Computed values

- Cs3LuCl3Br3 (space group R3m), at 1.5 GPa: PBEsol hole effective mass mh* harmonically averaged over directions 2.071 m_e
- GeSe, two-dimensional structure: HSE06 computed Eg^dir 1.265 eV
- body-centered cubic Mo, at 9 GPa: CHGNet 0.3.0 (machine-learned potential) atomic volume 15.4 Å³ per atom; vs measured: Mo (Im-3m) at ambient pressure: volume = 15.58 Å³/atom (diffraction)
- L12 TiAl3 (space group Pm-3m): PET-MAD-S 1.6 (machine-learned potential) vL (polycrystal) 7.321 km/s, polycrystalline shear wave velocity 4.395 km/s, θD from the mean sound velocity 580.4 K; vs measured: TiAl3 (I4/mmm): Debye temperature = 681 K (single crystal, 295 K, from elastic constants, ultrasonic velocities)
- NiPt (space group No. 166): PBE average DOS within approximately ±0.2 eV of the Fermi level 1.481 states/eV per atom, average Fermi velocity 3.237 10⁵ m/s, spin polarisation near the Fermi level -66.61 %, largest atomic spin magnetic moment 0.794 Bohr magnetons; vs measured: Ni0.5Pt0.5 (alloy, Fm-3m): ordered moment = 0.28 μB (for Ni, magnetic diffuse neutron scattering)
- RbTlBi2O4 (space group C2), +1% uniaxial strain along [100]: PBE (remark: doubtful) length of lattice vector b 10.02 Å, lattice parameter c 5.916 Å, d_max from O to its first coordination shell 2.311 Å
- PbSi4Ge5 (space group I-4m2), +2% biaxial strain in the (001) plane: PBE atomic volume 24.5 Å³ per atom
- MnAl (space group No. 221): RPBE (remark: not the ground state) atomic volume 14.2 Å³ per atom
- ordered Ge2.5Si0.5C (space group No. 160), -2% biaxial strain in the (0001) plane: AM05 computed E_gap 0.00 eV
- Ti2VNbSi4 (space group No. 47): PBEsol atomic volume 14.1 Å³ per atom
- MgPb2S2Se (space group No. 164): PBEsol lowest zone-center optical phonon frequency (negative if imaginary) 50.55 1/cm
- WSrO3 (space group No. 221): PBEsol Poisson's ratio (Voigt–Reuss–Hill average) 0.332, vL (polycrystal) 6.137 km/s, polycrystalline shear wave velocity 3.077 km/s, θD from the mean sound velocity 442.2 K
- Hg6SSe5 (space group No. 146), on the lattice of Cd6SSe5: PBEsol second-order elastic constant C44 10.96 GPa, Poisson's ratio (Voigt–Reuss–Hill average) 0.394, vL (polycrystal) 3.003 km/s, polycrystalline shear wave velocity 1.255 km/s, θD from the mean sound velocity 140.0 K
- NbTiB2 (space group No. 123), on the lattice of TiNbC2: PBE average DOS within approximately ±0.2 eV of the Fermi level 0.319 states/eV per atom, average Fermi velocity 7.178 10⁵ m/s, G_VRH 155.2 GPa, aggregate Young's modulus Y (VRH) 397.5 GPa, second-order elastic constant C11 493.4 GPa, second-order elastic constant C12 292.5 GPa
- Ti3La4O12 (space group No. 148): MACE-MPA-0 (machine-learned potential) formation enthalpy -3.50 eV/atom
- Al2GaAsSb2 (space group No. 44), at 6 GPa: PBEsol d_max from As to its first coordination shell 2.434 Å, volumetric change -8.218 %
- GeBiSb3Te7 (space group No. 156), +1.5% biaxial strain in the (0001) plane, other dimensions held: PBE0@PBE (remark: doubtful: the step to a band edge, which was taken from another method's bands, may not hold here) computed E_gap 1.09 eV
- ZrSnS4, two-dimensional structure: r²SCAN+rVV10 computed E_gap 1.66 eV
- Zr2SrPbO6 (space group No. 123): PBE computed E_gap 3.11 eV
- Mg2ScNbO6 (space group P4/mmm): PBEsol formation enthalpy -2.52 eV/atom
- HgPbSeTe (space group No. 160): PBEsol bulk modulus 49 GPa
- NbHf3N2 (space group No. 38): PBEsol atomic volume 14.6 Å³ per atom
- B2AsSb (space group No. 115), -2% biaxial strain in the (001) plane: PBE elastic strain energy 10.60 meV per atom, ⟨σ∥⟩ (tension positive) -5.233 GPa
- CuAu-I-type GaSb0.5As0.5, +1% biaxial strain in the (001) plane: PET-OMat-S (machine-learned potential) (remark: without LO-TO splitting) top zone-centre optical mode 227 1/cm
- Pb2HfTiO6 (space group Pmm2): HSE06 computed E_gap 3.51 eV
- SbBa3N (space group P63/mmc), on the lattice of LiBa3N: r²SCAN average nearest-neighbor distance 3.028 Å, average of the 12 shortest interatomic distances from the Sb site 4.235 Å
- Li2ReCl6 (space group No. 148): LDA (remark: not the ground state) atomic volume 19.1 Å³ per atom
- WSnNa6O8 (space group No. 3): PBEsol (remark: doubtful) electron effective mass 0.96 m_e
- AlB5As6 (space group No. 38): LDA (remark: doubtful) average DOS within approximately ±0.4 eV of the Fermi level 0.062 states/eV per atom
- ordered Mg0.25Cd0.25Zn0.5O (space group No. 8), +1.5% uniaxial strain along [010]: PW91 elastic strain energy 0.814 meV per atom, applied uniaxial stress (σ > 0 for tension) 1.223 GPa
- Cu6TeSe5 (space group No. 156), +1% biaxial strain in the (0001) plane: PBE a-axis lattice constant 4.081 Å, lattice parameter c 17.82 Å, D_calc 5.838 g/cm³, average nearest-neighbor distance 2.430 Å, shortest Cu–X distance (X in the first shell) 2.375 Å, d_max from Cu to its first coordination shell 2.542 Å
- TiSiO4 (space group No. 3), +1.6% uniaxial strain along [010]: HSE06 computed Eg^dir 5.731 eV